DFT results

CeOSe [F-43m] by GGA-PBEsol (remark: doubtful) => m<sub>e</sub>* 4.32 m₀
Ta2NbN3 [Imm2], +2.4% uniaxial strain along [001] by GGA-PBEsol => density of electronic states g(E) within roughly 0.4 eV on either side of the Fermi level 0.085 states/eV per atom, ΔE vs. the undeformed cell 10.37 meV/atom, uniaxial tensile stress (negative in compression) 13.11 GPa
monoclinic silver carbonate, +4.5% biaxial strain in the (100) plane by PET-OMAD-S+D3(BJ) (machine-learned potential) => lowest Γ-point phonon frequency excluding acoustic modes (imaginary reported as negative) 24.49 cm^-1
Au<sub>5</sub>CoSn<sub>6</sub> [P-3m1] by r²SCAN => volume 22 Å3/atom
Pb<sub>8</sub>S<sub>2</sub>Se<sub>3</sub>Te<sub>3</sub> [Pmm2] by HSE06@PBE => calculated bandgap energy 0.8 eV
SrMnV2O8 [P21/m] by r²SCAN => largest local magnetic moment (spin contribution) 2.770 μB
C16 Zr<sub>2</sub>Ni [I4/mcm], +3% biaxial strain in the (001) plane by GGA-PBEsol => density of electronic states g(E) within roughly 0.2 eV on either side of the Fermi level 1.212 states/eV per atom
BaGd2Te4 [Pnma] by PBE+U => volume 37 Å3/atom; vs measured: volume = 35.64 Å³/atom (diffraction)
KSr2AsI2 [P-6m2] by GGA-PBE => hole effective mass (harmonic mean over directions) 1.055 m₀, G<sub>H</sub> 12.53 GPa, E<sub>VRH</sub> 31.54 GPa, C<sub>11</sub> 40.05 GPa, C<sub>12</sub> 16.81 GPa
VMoN<sub>2</sub> [P-3m1], -2.4% biaxial strain in the (0001) plane by revTPSS => density of electronic states g(E) within roughly 0.2 eV on either side of the Fermi level 0.453 states/eV per atom, average electron speed at the Fermi level 5.180 10⁵ m/s
ordered AlAs<sub>0.5</sub>P<sub>0.5</sub> [P-4m2], -1.5% uniaxial strain along [110] by PBE+D3(BJ) => mean high-frequency relative permittivity 8.821
WMo<sub>2</sub> [P-3m1], +2.4% biaxial strain in the (0001) plane by r²SCAN (remark: without LO-TO splitting) => maximum zone-center phonon frequency (no LO-TO splitting) 221 cm^-1
ordered Al<sub>0.5</sub>In<sub>0.5</sub>N [P-4m2], on the lattice of AlGaN2 by LDA => calculated bandgap energy 1.7 eV; vs measured: Al0.5In0.5N (alloy, wurtzite, P63mc): optical gap = 2.56 eV (film, sputtered on sapphire, degenerate n-type 10^20-10^21 cm-3, Burstein-Moss shifted)
Be3ZnO4 [Amm2], +2.25% uniaxial strain along [010] by GGA-PBE => volume 9 Å3/atom
BaGaBO<sub>3</sub>Cl<sub>2</sub> [P6<sub>3</sub>/m] by SevenNet-l3i5+D3(BJ) (machine-learned potential) (remark: without LO-TO splitting) => maximum zone-center phonon frequency (no LO-TO splitting) 1158 cm^-1
W<sub>2</sub>MnFe [P4/mmm], on the lattice of V2MnFe by GGA-PBE => net magnetic moment μ 0.5 μ_B/atom